Calculated properties

Q: What does SOGGA give for orthorhombic Pb2GeMgTe4 [Cmmm, orthorhombic] (pressure: 4 GPa)?
A: The volume is 27.6 Å³ per atom.

Task: estimate the r2SCAN+D3(BJ) result for monoclinic GeH2Br2 (dibromogermane) [C2/c, monoclinic].
Answer: density 3.467 g/cm³, mean distance to the nearest neighbour 1.833 Å, lattice constant a 13.48 Å, lattice constant b 4.518 Å, lattice constant c 15.73 Å and β of the conventional cell 110.4 °

Task: estimate the PBEsol result for AgCd2GaS4 [Pmn21] (-2.4% uniaxial strain along [001]).
Answer: computed band gap 1.09 eV
When unstrained AgCd2GaS4 (Pmn21) is measured, the band gap is 2.15 eV (300 K).

Q: What does r2SCAN give for BaCa2ZnSnSiO8 [P3]?
A: The density is 4.861 g/cm³, the mean distance to the nearest neighbour is 1.937 Å, the lattice constant a is 5.583 Å, the lattice constant c is 7.058 Å and the mean distance from the Zn site to its 6 nearest neighbours is 2.113 Å.

Q: What does HSEsol give for monoclinic SrRuO3 (SRO) [P21/m, monoclinic]?
A: The computed band gap is 1.53 eV.
In the lab, SrRuO3 (phase not stated) shows a band gap of 0 eV (metallic, no gap).

Q: What does PBEsol give for rhombohedral PdBa2Se [R-3m, rhombohedral]?
A: The elastic constant C33 is 55.32 GPa, the elastic constant C44 is 25.15 GPa, the Poisson's ratio (Hill average) is 0.284, the longitudinal speed of sound in a polycrystal is 3.288 km/s, the transverse speed of sound in a polycrystal is 1.807 km/s and the elastic Debye temperature is 184.4 K.

Q: What does SevenNet-0 (machine-learned potential) give for tetragonal Mg4HgS5 [I-4, tetragonal]?
A: The volume is 23.9 Å³ per atom.

Q: What does r2SCAN give for tetragonal Fe5BGe2 [I4/mcm, tetragonal]?
A: The volume is 11.4 Å³ per atom.